PET-OMAD-S (machine-learned potential) predicts that Au2Cu3 [Fdd2] has a bulk modulus of 155 GPa.
PBEsol predicts that ZnMn2SnO6 [R3, rhombohedral] (FM spin arrangement) has a shear modulus (Hill average) of 48.47 GPa, a Young's modulus (Hill average) of 133.2 GPa, an elastic constant C11 of 288.9 GPa, an elastic constant C12 of 174.1 GPa, an elastic constant C13 of 118.1 GPa and an elastic constant C33 of 227.7 GPa.
r2SCAN predicts that Mo5Al3 [I4/mcm, tetragonal] (at 4 gigapascals) has a volume of 15.0 Å³/atom.
PET-MAD-S 1.6 (machine-learned potential) gives Pd2AuTl [Fm-3m, cubic] a volume of 17.4 Å³/atom.
PET-OMat-S (machine-learned potential) predicts that FeNi5 [P-62m, hexagonal] (remark: without LO-TO splitting) has a highest zone-center phonon frequency of 289 cm-1.
r2SCAN gives W2TiMoS8 [P3m1, trigonal] (remark: doubtful: it includes the strain energy of another functional's geometry) a formation energy of -1.02 eV/atom.
r2SCAN gives AcCd2BiO6 [R3, rhombohedral] (R3 site ordering, fraction of unlike pairs = 40%) a formation energy of -1.76 eV/atom.
PBEsol predicts that In3Al2P3As2 [R3m, rhombohedral] (ε_biax = -3.6% in the (0001) plane) has a mean electron effective mass of 0.07 m_e.
LAK predicts that L12 TiPt3 [Pm-3m, cubic] (-3% axial strain in the [110] direction) has a reflectance at 589 nm of 61.93 %, a refractive index at 589 nm of 5.393, an extinction coefficient at 589 nm of 3.974, a refractive index at 193 nm of 1.284 and an extinction coefficient at 193 nm of 1.878.
HSE06 predicts that Pd3Au2Ga2 [C2/m, monoclinic] has a calculated band gap of 0.00 eV.
r2SCAN+rVV10 predicts that LaPdCuZn [R3m, rhombohedral] (ε_biax = -0.5% in the (0001) plane) has a volume of 19.6 Å³/atom.
LDA gives NbS2 (niobium disulfide) [P6_3/mmc, hexagonal] a density of states within about 0.4 eV of the Fermi level of 0.589 states/eV per atom.
LDA gives Ti3Te4 [P63/m] an elastic constant C33 of 106.8 GPa, an elastic constant C44 of 54.85 GPa, a Poisson's ratio (Hill average) of 0.215, a longitudinal speed of sound in a polycrystal of 4.142 km/s, a transverse speed of sound in a polycrystal of 2.496 km/s and an elastic Debye temperature of 282.2 K.
HSE06 predicts that InCuFe2S4 [I-42m, tetragonal] has a net magnetic moment of 0.00 μB/atom.
HSE06 predicts that Ba2Al2O5 [P4/mmm, tetragonal] has a mean electron effective mass of 0.66 m_e.
LDA predicts that MnNi6Ga [P-6m2] has a density of states within about 0.2 eV of the Fermi level of 1.310 states/eV per atom, a spin polarisation near the Fermi level of -3.97 % and a largest spin moment on one atom of 2.665 μB.
MACE-MPA-0 (machine-learned potential) gives ZnTiGeO5 [C2/c, monoclinic] a lowest optical phonon at the zone centre (negative if imaginary) of -106.7 cm⁻¹.
rev-vdW-DF2 predicts that ZrWS3Se [Pm, monoclinic] has a volume of 20.2 Å³/atom.
HSE06 predicts that Fe4Co6NiPd5 [P-1, triclinic] (remark: doubtful: it includes the strain energy of another functional's geometry) has a formation energy of -0.15 eV/atom.
PET-OMat-S (machine-learned potential) gives Cr2TaWN4 [P3, trigonal] a volume of 11.5 Å³/atom.
PBEsol gives CeNi2P2 [I4/mmm] (+0.8% biaxial strain in the (100) plane) a volume of 14.3 Å³/atom.
r2SCAN-L gives MoO2 [Pa-3] (+3.6% shear strain between [001] and [110]) a density of states within about 0.4 eV of the Fermi level of 0.265 states/eV per atom, a spin polarisation near the Fermi level of 88.40 % and a largest spin moment on one atom of 1.980 μB.
In experiments on LaNbO4 (C2/c), the volume is 13.85 Å³/atom (diffraction). WC gives LaNbO4 (lanthanum niobate) [I4_1/amd, tetragonal] a volume of 16.4 Å³/atom.
TPSS predicts that V2C (divanadium carbide) [P-3m1, trigonal] (remark: doubtful) has a mean Fermi velocity of 2.051 10⁵ m/s.